DFT results

rutile GeO2 (space group P42/mnm); r²SCAN; calculated direct gap E_g,dir 2.276 eV [observed: band gap 4.6 eV (rutile, single crystal, spectroscopic ellipsometry)]
Sb₂Se₃, atomically thin sheet, in-plane strain: +4%, biaxial; PBEsol; calculated direct gap E_g,dir 0.641 eV
PbSiP2 (space group R3m); HSE06@PBE; calculated direct gap E_g,dir 1.500 eV
BiSbS₃, atomically thin sheet; PBEsol+D3(BJ); calculated direct gap E_g,dir 1.137 eV
ScCu₂InO₄ (space group C2/m), uniaxial strain ε = +0.75% along [001]; PBEsol; calculated direct gap E_g,dir 1.254 eV
ordered Sn₀.₃₇₅Si₀.₆₂₅ (space group Amm2); PBE0; calculated direct gap E_g,dir 1.082 eV
rutile-type CoF₂; HSE06; calculated direct gap E_g,dir 5.042 eV; maximum atom-resolved spin moment 2.768 Bohr magnetons [observed: ordered moment 2.57 μB (for Co, at a low temperature)]
HfZr2O6 (space group P-3m1); LDA; calculated direct gap E_g,dir 3.637 eV